Calculated properties

| compound | space group | case | measured | theory | result |
|---|---|---|---|---|---|
| fluorite-type Ga2Pt | - | at p = 2 GPa | Ga2Pt (fluorite, Fm-3m) at ambient pressure: a = 5.92 Å (298 K) | PBEsol | lattice constant a 5.894 Å; density 10.85 g/cm³; mean distance to the nearest neighbour 2.552 Å; shortest distance from Ga to its first shell of neighbours 2.552 Å; longest distance from Ga to its first shell of neighbours 2.552 Å; change in volume -1.443 % |
| fluorite-type LuH2 | No. 225 | - | a = 5.033 Å (fluorite type), density 9.22 g/cm³ (fluorite) | PBEsol | lattice constant a 4.958 Å; density 9.646 g/cm³; mean distance to the nearest neighbour 2.147 Å; shortest distance from Lu to its first shell of neighbours 2.147 Å; longest distance from Lu to its first shell of neighbours 2.147 Å |
| antifluorite Li2S | Fm-3m | at 5 GPa | Li2S (Fm-3m) at ambient pressure: density 1.66 g/cm³ (given as specific gravity); Li2S (fluorite, Fm-3m) at ambient pressure: a = 5.71 Å (X-ray diffraction) | PBEsol | lattice constant a 5.473 Å; density 1.861 g/cm³; mean distance to the nearest neighbour 2.370 Å; shortest distance from Li to its first shell of neighbours 2.370 Å; longest distance from Li to its first shell of neighbours 2.370 Å; change in volume -9.368 % |
| alpha-Ti | - | - | a = 2.95, c = 4.686 Å, density 4.507 g/cm³ (hcp, 293 K) | PBEsol | lattice constant a 2.896 Å; lattice constant c 4.582 Å; density 4.778 g/cm³; mean distance to the nearest neighbour 2.836 Å |
| Ti2CSn MAX phase | No. 194 | uniaxial strain ∥ [0001]: +2% | unstrained Ti2CSn (P63/mmc): a = 3.163, c = 13.675 Å, density 6.36 g/cm³ | PBEsol | lattice constant a 3.127 Å; lattice constant c 13.90 Å; density 6.388 g/cm³; mean distance to the nearest neighbour 2.335 Å; shortest distance from Ti to its first shell of neighbours 2.124 Å; longest distance from Ti to its first shell of neighbours 2.124 Å |
| AlScN2 | No. 156 | - | - | PBEsol | lattice constant a 3.326 Å; lattice constant c 5.102 Å; density 3.396 g/cm³; mean distance to the nearest neighbour 1.939 Å; shortest distance from N to its first shell of neighbours 1.884 Å; longest distance from N to its first shell of neighbours 2.144 Å |
| cubic BAs | - | -1.2% (111) biaxial strain | unstrained BAs (F-43m): density 5.22 g/cm³; unstrained BAs (zincblende, F-43m): a = 4.77 Å | PBEsol | lattice constant a 4.741 Å; density 5.344 g/cm³; mean distance to the nearest neighbour 2.049 Å; shortest distance from B to its first shell of neighbours 2.049 Å; longest distance from B to its first shell of neighbours 2.065 Å; strain normal to the (111) plane 0.303 % |
| 3C-SiC | No. 216 | - | a = 4.36 Å (3C, 300 K), density 3.22 g/cm³ (β, face-centered cubic, X-ray density) | PBEsol | lattice constant a 4.357 Å; density 3.221 g/cm³; mean distance to the nearest neighbour 1.886 Å; shortest distance from Si to its first shell of neighbours 1.886 Å; longest distance from Si to its first shell of neighbours 1.886 Å |
| L10 ZnPt | - | at p = 5 GPa | ZnPt (P4/mmm) at ambient pressure: a = 2.864, c = 3.51 Å (diffraction) | PBEsol | lattice constant a 2.819 Å; lattice constant c 3.439 Å; density 15.82 g/cm³; mean distance to the nearest neighbour 2.632 Å; shortest distance from Zn to its first shell of neighbours 2.632 Å; longest distance from Zn to its first shell of neighbours 2.819 Å |
| cubic ZnS | - | - | a = 5.41 Å (quoted from Landolt-Börnstein), density 4.087 g/cm³ (cubic, 298 K) | PBEsol | lattice constant a 5.361 Å; density 4.201 g/cm³; mean distance to the nearest neighbour 2.321 Å |
| TiAgAl2 | P4/mmm | - | - | PBEsol | lattice constant a 4.067 Å; lattice constant c 3.800 Å; density 5.539 g/cm³; mean distance to the nearest neighbour 2.783 Å |
| YAuGe | P63mc | - | a = 4.406, c = 7.301 Å (single crystal, 295 K, single-crystal X-ray diffraction) | r2SCAN | lattice constant a 4.423 Å; lattice constant c 7.408 Å; density 9.485 g/cm³; mean distance to the nearest neighbour 2.738 Å |